PBEsol predicts that LiFeSb in P4/nmm, #129 has a density of states N(E) averaged over approximately EF ± 0.2 eV of 0.592 states/eV per atom, an electron spin polarization in an energy window around EF of 3.18 % and a maximum local spin moment of 2.176 μ_B.

PBE gives ZrCuSn2 in P4/nmm, #129 a density of states N(E) averaged over approximately EF ± 0.2 eV of 0.501 states/eV per atom.

MS2 gives BaWO3 in Pm-3m a density of states N(E) averaged over approximately EF ± 0.2 eV of 0.343 states/eV per atom.

revTPSS gives NbWTaSi6 in Fmm2, #42 a density of states N(E) averaged over approximately EF ± 0.2 eV of 0.260 states/eV per atom.

rev-vdW-DF2 gives TiVGe4 in F222, #22 (+1.6% uniaxial strain along [100], other dimensions held) a density of states N(E) averaged over approximately EF ± 0.2 eV of 0.477 states/eV per atom.

r2SCAN gives Ti4CN3 in R-3m, #166 (-4.5% biaxial strain in the (0001) plane, other dimensions held) a density of states N(E) averaged over approximately EF ± 0.2 eV of 0.321 states/eV per atom.

r2SCAN gives LaNi2P2 in I4/mmm, #139 (on the lattice of LaNi2Ge2) a density of states N(E) averaged over approximately EF ± 0.2 eV of 0.533 states/eV per atom.

PBE predicts that InNaO in P4/mmm, #123 (+1.5% biaxial strain in the (001) plane) has a density of states N(E) averaged over approximately EF ± 0.2 eV of 0.220 states/eV per atom, an average electron speed at the Fermi level of 5.176 10⁵ m/s, a strain energy of 1.348 meV atom⁻¹ and a mean biaxial stress (tension positive) of 1.053 GPa.

r2SCAN predicts that a sheet of MoVS3Te (+2.4% biaxial strain in its plane) has a density of states N(E) averaged over approximately EF ± 0.2 eV of 0.333 states/eV per atom, an electron spin polarization in an energy window around EF of -19.71 % and a maximum local spin moment of 0.613 μ_B.

LDA predicts that PtCdSeTe in P4/mmm, #123 has a density of states N(E) averaged over approximately EF ± 0.2 eV of 0.407 states/eV per atom and an average electron speed at the Fermi level of 8.736 10⁵ m/s.

LDA gives TiMoN in I-4m2, #119 (+1.6% biaxial strain in the (001) plane, other dimensions held) a density of states N(E) averaged over approximately EF ± 0.2 eV of 0.589 states/eV per atom.

r2SCAN predicts that Zr2TiC3 in I4/mmm, #139 has a density of states N(E) averaged over approximately EF ± 0.2 eV of 0.123 states/eV per atom.

r2SCAN+rVV10 gives TiCl2 in P-3m1, #164 a density of states N(E) averaged over approximately EF ± 0.2 eV of 0.440 states/eV per atom, an average electron speed at the Fermi level of 3.437 10⁵ m/s, an electron spin polarization in an energy window around EF of 69.21 % and a maximum local spin moment of 1.413 μ_B.

PBEsol gives Co3Au3Sn2 in P-6m2, #187 (+1.5% biaxial strain in the (0001) plane) a density of states N(E) averaged over approximately EF ± 0.2 eV of 1.092 states/eV per atom, an electron spin polarization in an energy window around EF of -58.28 %, a maximum local spin moment of 1.128 μ_B, a strain energy of 2.821 meV atom⁻¹ and a mean biaxial stress (tension positive) of 1.980 GPa.

PBE gives Co3NiCu2 in Cm, #8 a density of states N(E) averaged over approximately EF ± 0.2 eV of 1.010 states/eV per atom, an electron spin polarization in an energy window around EF of -67.43 % and a maximum local spin moment of 1.675 μ_B.

Measurements on unstrained Ni (Fm-3m) find an ordered moment of 0.6 μB (for Ni, reduced to saturation at 0 K). r2SCAN predicts that Ni in Fm-3m (+1.5% biaxial strain in the (001) plane) has a density of states N(E) averaged over approximately EF ± 0.2 eV of 1.337 states/eV per atom, an average electron speed at the Fermi level of 3.299 10⁵ m/s, an electron spin polarization in an energy window around EF of -78.09 % and a maximum local spin moment of 0.748 μ_B.

PBE gives Y2InGa5 in I4/mmm, #139 (remark: doubtful) a density of states N(E) averaged over approximately EF ± 0.2 eV of 0.381 states/eV per atom.

rVV10 gives Ge2Ga2Te5 in P-3m1 (on the lattice of Ge2Sc2Te5) a density of states N(E) averaged over approximately EF ± 0.2 eV of 0.442 states/eV per atom.

PBE gives CoAgSi2 in Pmn21, #31 (at 6 GPa) a density of states N(E) averaged over approximately EF ± 0.2 eV of 0.388 states/eV per atom.

optB88-vdW predicts that a 2D sheet of HfSiTe (+2% biaxial strain in its plane) (remark: doubtful) has a density of states N(E) averaged over approximately EF ± 0.2 eV of 0.285 states/eV per atom and a strain energy of 10.49 meV atom⁻¹.

PBEsol gives MnPtNi6 in P4/mmm, #123 a density of states N(E) averaged over approximately EF ± 0.2 eV of 1.506 states/eV per atom, an electron spin polarization in an energy window around EF of -45.36 % and a maximum local spin moment of 3.228 μ_B.

PBE+D3(BJ) predicts that HgGeF6 in P4/mmm has a density of states N(E) averaged over approximately EF ± 0.2 eV of 0.108 states/eV per atom.

PBE gives NiAs-type CrSb (no spin) a density of states N(E) averaged over approximately EF ± 0.2 eV of 1.068 states/eV per atom.

r2SCAN gives TiWO5 in Pm, #6 a density of states N(E) averaged over approximately EF ± 0.2 eV of 0.067 states/eV per atom.

PBE gives Zr2VIr3Si3 in Amm2 a density of states N(E) averaged over approximately EF ± 0.2 eV of 0.548 states/eV per atom, an electron spin polarization in an energy window around EF of 9.47 % and a maximum local spin moment of 1.341 μ_B.

vdW-DF-C09 predicts that CdSnSb2 in P3m1, #156 (+2% uniaxial strain along [0001]) has a density of states N(E) averaged over approximately EF ± 0.2 eV of 0.272 states/eV per atom, a strain energy of 2.390 meV atom⁻¹ and a uniaxial stress (+ tensile, − compressive) of 1.026 GPa.

PBEsol predicts that NiAs-type SnCu in P63/mmc (+0.5% uniaxial strain along [0001]) has a density of states N(E) averaged over approximately EF ± 0.2 eV of 0.315 states/eV per atom, an average electron speed at the Fermi level of 11.26 10⁵ m/s, a strain energy of 0.255 meV atom⁻¹ and a uniaxial stress (+ tensile, − compressive) of 0.785 GPa.

PBEsol predicts that MnNiSe2 in P-3m1, #164 (on the lattice of FeNiSe2) has a density of states N(E) averaged over approximately EF ± 0.2 eV of 0.619 states/eV per atom, an average electron speed at the Fermi level of 3.329 10⁵ m/s, an electron spin polarization in an energy window around EF of -14.42 % and a maximum local spin moment of 2.866 μ_B.

PBE+D2 gives NbMo in Cmmm, #65 a density of states N(E) averaged over approximately EF ± 0.2 eV of 0.641 states/eV per atom, an average electron speed at the Fermi level of 7.479 10⁵ m/s and a ΔE (vs. P2/m phase) of -12.43 meV atom⁻¹.

LDA predicts that InAuP2 in P-4m2, #115 (on the lattice of InGaP2) has a density of states N(E) averaged over approximately EF ± 0.2 eV of 0.423 states/eV per atom and an average electron speed at the Fermi level of 7.039 10⁵ m/s.

PBE+D3(BJ) gives LiCu4PSb2 in P4/mmm, #123 (on the lattice of LiCu4PAs2) (remark: doubtful) a density of states N(E) averaged over approximately EF ± 0.2 eV of 0.375 states/eV per atom.

PBE predicts that CrFeCN in P3m1, #156 (-1.6% biaxial strain in the (0001) plane) has a density of states N(E) averaged over approximately EF ± 0.2 eV of 0.644 states/eV per atom, an average electron speed at the Fermi level of 2.326 10⁵ m/s, an electron spin polarization in an energy window around EF of -28.19 %, a maximum local spin moment of 1.073 μ_B, a strain energy of 4.634 meV atom⁻¹ and a mean biaxial stress (tension positive) of -3.329 GPa.